Calculated properties

We ran PBE+D3(BJ) on the (100) surface of Cd3SeTe2 (I-4m2) (6.7 Å film) and found that its valence band maximum below the vacuum level is 5.25 eV. We ran DFT-r2SCAN on the (010) surface of Al2In2BP5 (Cm) (3.8 Å film) and found that its valence band maximum below the vacuum level is 5.86 eV. When a (001)-oriented Cs₂CdF₄ surface (#139) (14.9 Å film) is calculated with DFT-PBE, the valence band maximum below the vacuum level is 5.51 eV. When the (11-20) surface of Al2PAs (P3m1) (7.9 Å film) is calculated with HSE06@PBE, the valence band maximum below the vacuum level is 6.08 eV. When a (110)-oriented β-GaAlO₃ surface (5.8 Å film) is calculated with DFT-PBEsol, the valence band maximum below the vacuum level is 7.12 eV. We ran r2SCAN+D3(BJ) on a (110)-oriented Cs₂YAgF₆ surface (#225) (6.6 Å film) and found that its valence band maximum below the vacuum level is 6.40 eV. We ran PBE+D3(BJ) on a 2D sheet of SnPtS₄ (#10) (1 layer) and found that its valence band maximum below the vacuum level is 6.06 eV. When a (100)-oriented ordered Sn₀.₅Ge₀.₅O₂ surface (#65) (9.8 Å film) is calculated with DFT-PBE, the valence band maximum below the vacuum level is 7.72 eV. When the (001) surface of GeSi3 (P2/m) (20.1 Å film, hydrogen-capped) is calculated with DFT-PBE, the valence band maximum below the vacuum level is 4.24 eV. When a (001)-oriented anosovite-type tantalum(V) nitride surface (20.7 Å film) is calculated with PW91, the valence band maximum below the vacuum level is 4.71 eV. Experiment gives Ta3N5 (orthorhombic, Cmcm) an ionisation energy of 6.2 eV (nanostructure, UPS). We ran DFT-HSE06 on a (112̄0)-oriented ordered Ga₀.₅In₀.₅As₀.₅Sb₀.₅ surface (#156) (4.3 Å film) and found that its valence band maximum below the vacuum level is 5.60 eV. We ran revPBE on the (100) surface of β-Ga2O3 (C2/m) (11.9 Å film) and found that its valence band maximum below the vacuum level is 6.86 eV. We ran optB86b-vdW on a (001)-oriented ullmannite-type PdSbTe surface (6.6 Å film) and found that its valence band maximum below the vacuum level is 4.84 eV. We ran HSE06@PBE on a 2D sheet of bismuth telluride (#166) (2 layers) and found that its valence band maximum below the vacuum level is 5.08 eV. In the lab, Bi2Te3 (R-3m) shows an ionisation energy of 5.3 eV (photoemission threshold). When a 2D sheet of boron nitride (#187) (2 layers) is calculated with DFT (LDA) (remark: doubtful), the valence band maximum below the vacuum level is 6.14 eV. When a sheet of MoAsF (R3m) (3 layers) is calculated with HSE03 (remark: doubtful), the valence band maximum below the vacuum level is 6.15 eV. When a 2D sheet of ordered SnS₀.₅Se₁.₅ (#11) (2 layers) is calculated with DFT-r2SCAN, the valence band maximum below the vacuum level is 6.30 eV. We ran DFT-PBEsol on a 2D sheet of ordered W₀.₅Mo₀.₅Te₀.₅Se₁.₅ and found that its valence band maximum below the vacuum level is 5.08 eV. When a 2D sheet of ScSbSeTe₂ is calculated with DFT-r2SCAN (remark: doubtful), the valence band maximum below the vacuum level is 5.33 eV. When a (001)-oriented wolframite indium tantalate surface (#13) (10.4 Å film) is calculated with HSE06@PBE, the valence band maximum below the vacuum level is 7.99 eV. We ran WC on the (100) surface of In3PAsSb (Imm2) (10.9 Å film) and found that its valence band maximum below the vacuum level is 4.58 eV. When a (110) slab of disilicon dinitride oxide (about 14 Å thick, with Sb for the outermost N) is calculated with PBEsol+D3, the valence band maximum below the vacuum level is 4.85 eV. When a (110) slab of indium phosphide (about 8 Å thick, with As for the outermost P) is calculated with HSE06@PBE, the valence band maximum below the vacuum level is 5.28 eV. We ran DFT-PBE on a (112̄0) slab of ordered Cs₀.₅Rb₀.₅I (about 11 Å thick ({110} on the underlying cubic axes), with K for the outermost Rb) and found that its valence band maximum below the vacuum level is 5.28 eV. When a 2D sheet of 4H-lead iodide (#186) (2 layers) is calculated with PBE+D3(BJ), the valence band maximum below the vacuum level is 6.24 eV. When a (010)-oriented CaZn₃O₄ surface (#38) (11.8 Å film) is calculated with DFT-r2SCAN, the valence band maximum below the vacuum level is 5.44 eV. When a (101̄0) slab of cadmium selenide (about 15 Å thick, with Te for the outermost Se) is calculated with RPBE, the valence band maximum below the vacuum level is 4.97 eV. When a 2D sheet of gallium(II) sulfide (#166) (1 layer) is calculated with HSE06@PBE, the valence band maximum below the vacuum level is 6.77 eV. As measured, GaS (P63/mmc) has an ionisation energy of 6.5 eV. When a (112̄0)-oriented GaAlNP surface (#156) (3.5 Å film) is calculated with MS2, the valence band maximum below the vacuum level is 5.71 eV. We ran DFT-PBEsol on Bi substituting for Ge in a sheet of GeTiO3 (1 in 6) (remark: doubtful) and found that its valence band maximum below the vacuum level is 3.27 eV. We ran DFT-PBE on a (110)-oriented WSiO₄ surface (#109) (6.5 Å film) and found that its valence band maximum below the vacuum level is 4.72 eV. We ran DFT-r2SCAN on a (101̄0)-oriented In₃AlGa₂P₃As₃ surface (#157) (6.2 Å film) (remark: doubtful: the step to a band edge, which was taken from another method's bands, may not hold here) and found that its valence band maximum below the vacuum level is 5.55 eV.